trigonal Al$_{3}$PAs$_{2}$ [No. 156]
functional: GFN1-xTB (tight binding)
Hill-averaged shear modulus G$_{H}$: 31.05 GPa
polycrystalline Young's modulus (Hill): 80.90 GPa
stiffness matrix element C11: 117.9 GPa
stiffness matrix element C12: 47.86 GPa
stiffness matrix element C13: 39.34 GPa
stiffness matrix element C33: 125.9 GPa

monoclinic Hf$_{5}$C$_{2}$N$_{3}$ [No. 12]
functional: MACE-MPA-0 (machine-learned potential)
Hill-averaged shear modulus G$_{H}$: 183.5 GPa
polycrystalline Young's modulus (Hill): 454.3 GPa
Poisson's ratio (Voigt–Reuss–Hill average): 0.238
isotropic aggregate V$_{P}$: 6.318 km/s
transverse acoustic velocity v$_{T}$ in polycrystalline form: 3.704 km/s
elastic Debye temperature θ$_{D}$: 535.5 K

tetragonal Al$_{2}$NP [No. 115]
functional: MACE-MPA-0 (machine-learned potential)
Hill-averaged shear modulus G$_{H}$: 52.55 GPa
polycrystalline Young's modulus (Hill): 138.5 GPa
stiffness matrix element C11: 180.9 GPa
stiffness matrix element C12: 79.01 GPa
stiffness matrix element C13: 111.4 GPa
stiffness matrix element C33: 178.4 GPa

B2 AuMg [Pm-3m]
functional: PET-OMat-S (machine-learned potential)
Hill-averaged shear modulus G$_{H}$: 32.49 GPa
polycrystalline Young's modulus (Hill): 85.94 GPa
stiffness matrix element C11: 104.8 GPa
stiffness matrix element C12: 68.63 GPa
stiffness matrix element C44: 48.05 GPa
Poisson's ratio (Voigt–Reuss–Hill average): 0.323

rhombohedral MnCoTi$_{2}$O$_{6}$ (manganese cobalt titanium oxide) [No. 146]
functional: rigid-ion Morse (force field)
remark: not the ground state
Hill-averaged shear modulus G$_{H}$: 71.56 GPa
polycrystalline Young's modulus (Hill): 185.3 GPa
stiffness matrix element C11: 305.4 GPa
stiffness matrix element C12: 119.6 GPa
stiffness matrix element C13: 72.29 GPa
stiffness matrix element C33: 236.5 GPa

cubic CsMnF$_{3}$
functional: r2SCAN
remark: not the ground state
Hill-averaged shear modulus G$_{H}$: 34.35 GPa
polycrystalline Young's modulus (Hill): 88.82 GPa
stiffness matrix element C11: 114.2 GPa
stiffness matrix element C12: 50.12 GPa
stiffness matrix element C44: 36.00 GPa
maximum site-projected spin moment: 4.633 μ_B
experiment: ordered moment = 4.77 μB (for Mn, 10 K, neutron powder diffraction)

orthorhombic CdMnZnS$_{3}$ (cadmium manganese zinc sulfide) [No. 44]
functional: PET-OMat-S (machine-learned potential)
remark: not the ground state
Hill-averaged shear modulus G$_{H}$: 20.78 GPa
polycrystalline Young's modulus (Hill): 55.86 GPa

CsCl-type CaPd [Pm-3m]
functional: PET-MAD-S 1.6 (machine-learned potential)
Hill-averaged shear modulus G$_{H}$: 23.87 GPa
polycrystalline Young's modulus (Hill): 63.57 GPa
stiffness matrix element C11: 91.82 GPa
stiffness matrix element C12: 48.59 GPa
stiffness matrix element C44: 25.50 GPa
Poisson's ratio (Voigt–Reuss–Hill average): 0.332

hexagonal SiGe [No. 194]
functional: PET-OMAD-S (machine-learned potential)
Hill-averaged shear modulus G$_{H}$: 27.41 GPa
polycrystalline Young's modulus (Hill): 73.94 GPa
energy per atom referenced to the Cm structure: 258.9 meV per atom

sulvanite-type Cu$_{3}$TaS$_{4}$
functional: r2SCAN+rVV10
Hill-averaged shear modulus G$_{H}$: 28.16 GPa
polycrystalline Young's modulus (Hill): 70.10 GPa
stiffness matrix element C11: 104.0 GPa
stiffness matrix element C12: 16.59 GPa
stiffness matrix element C44: 20.83 GPa

cubic KAgSnF$_{6}$ (potassium silver tin fluoride) [No. 216]
functional: PBE
Hill-averaged shear modulus G$_{H}$: 8.07 GPa
polycrystalline Young's modulus (Hill): 22.49 GPa
stiffness matrix element C11: 56.95 GPa
stiffness matrix element C12: 24.37 GPa
stiffness matrix element C44: 4.83 GPa

H4MgZnO4 [C2/m]
functional: PBE+D3(BJ)
Hill-averaged shear modulus G$_{H}$: 39.37 GPa
polycrystalline Young's modulus (Hill): 96.65 GPa
Poisson's ratio (Voigt–Reuss–Hill average): 0.227

monoclinic HfO2 [P21/c]
functional: PBE
Hill-averaged shear modulus G$_{H}$: 98.79 GPa
polycrystalline Young's modulus (Hill): 255.2 GPa
Poisson's ratio (Voigt–Reuss–Hill average): 0.292
isotropic aggregate V$_{P}$: 5.801 km/s
transverse acoustic velocity v$_{T}$ in polycrystalline form: 3.146 km/s
experiment: shear modulus = 109.2 GPa (powder, sonic resonance at room temperature), Young's modulus = 240 GPa (monoclinic, 298 K); HfO2 (phase not stated): Poisson's ratio = 0.2

rock-salt ScN
functional: vdW-DF-cx
Hill-averaged shear modulus G$_{H}$: 165.4 GPa
polycrystalline Young's modulus (Hill): 391.5 GPa
stiffness matrix element C11: 422.0 GPa
stiffness matrix element C12: 97.88 GPa
stiffness matrix element C44: 167.7 GPa
Poisson's ratio (Voigt–Reuss–Hill average): 0.183

tetragonal Al$_{2}$PSb [No. 115]
functional: PBEsol
Hill-averaged shear modulus G$_{H}$: 35.67 GPa
polycrystalline Young's modulus (Hill): 90.96 GPa
stiffness matrix element C11: 123.4 GPa
stiffness matrix element C12: 28.83 GPa
stiffness matrix element C13: 50.68 GPa

trigonal Au-In-Sn-Bi compound Au$_{7}$In$_{3}$Sn$_{2}$Bi$_{3}$ [No. 156]
functional: PET-MAD-S 1.6 (machine-learned potential)
Hill-averaged shear modulus G$_{H}$: 3.36 GPa
polycrystalline Young's modulus (Hill): 9.89 GPa
stiffness matrix element C11: 74.61 GPa
stiffness matrix element C12: 69.09 GPa
stiffness matrix element C13: 59.52 GPa
stiffness matrix element C33: 64.11 GPa

Au2CuGe3 [P-3m1]
functional: SevenNet-l3i5 (machine-learned potential)
Hill-averaged shear modulus G$_{H}$: 8.33 GPa
polycrystalline Young's modulus (Hill): 24.19 GPa
stiffness matrix element C11: 87.63 GPa
stiffness matrix element C12: 82.04 GPa
stiffness matrix element C13: 72.21 GPa
stiffness matrix element C33: 144.0 GPa

TaNb4As5 [C2/m]
functional: MACE-MPA-0 (machine-learned potential)
Hill-averaged shear modulus G$_{H}$: 46.60 GPa
polycrystalline Young's modulus (Hill): 125.2 GPa
Poisson's ratio (Voigt–Reuss–Hill average): 0.344
isotropic aggregate V$_{P}$: 4.818 km/s
transverse acoustic velocity v$_{T}$ in polycrystalline form: 2.350 km/s
elastic Debye temperature θ$_{D}$: 298.6 K

NaAg4Sb2 [R-3m]
functional: PET-OMAD-S (machine-learned potential)
Hill-averaged shear modulus G$_{H}$: 13.55 GPa
polycrystalline Young's modulus (Hill): 36.81 GPa
stiffness matrix element C11: 103.9 GPa
stiffness matrix element C12: 58.19 GPa
stiffness matrix element C13: 20.51 GPa
stiffness matrix element C33: 42.23 GPa

MnNi6Pt [P4/mmm]
functional: MACE-MPA-0 (machine-learned potential)
Hill-averaged shear modulus G$_{H}$: 92.12 GPa
polycrystalline Young's modulus (Hill): 238.9 GPa
stiffness matrix element C11: 279.1 GPa
stiffness matrix element C12: 159.8 GPa
stiffness matrix element C13: 155.7 GPa
stiffness matrix element C33: 264.2 GPa

BaSrHf2O6 [P4/mmm, no. 123]
functional: PBE
Hill-averaged shear modulus G$_{H}$: 99.84 GPa
polycrystalline Young's modulus (Hill): 248.3 GPa
Poisson's ratio (Voigt–Reuss–Hill average): 0.243
isotropic aggregate V$_{P}$: 6.148 km/s
transverse acoustic velocity v$_{T}$ in polycrystalline form: 3.581 km/s

trigonal CrMnP$_{2}$ (chromium manganese phosphide) [No. 164]
functional: PET-OMat-S (machine-learned potential)
Hill-averaged shear modulus G$_{H}$: 86.40 GPa
polycrystalline Young's modulus (Hill): 218.1 GPa
stiffness matrix element C11: 188.8 GPa
stiffness matrix element C12: 98.10 GPa
stiffness matrix element C13: 144.9 GPa
stiffness matrix element C33: 305.4 GPa

rock-salt ScAs
functional: SevenNet-0 (machine-learned potential)
Hill-averaged shear modulus G$_{H}$: 30.27 GPa
polycrystalline Young's modulus (Hill): 80.65 GPa
stiffness matrix element C11: 134.1 GPa
stiffness matrix element C12: 53.09 GPa
stiffness matrix element C44: 24.87 GPa
Poisson's ratio (Voigt–Reuss–Hill average): 0.332

monoclinic YAlSi$_{2}$O$_{7}$ [No. 12]
functional: MACE-MPA-0 (machine-learned potential)
Hill-averaged shear modulus G$_{H}$: 47.99 GPa
polycrystalline Young's modulus (Hill): 129.1 GPa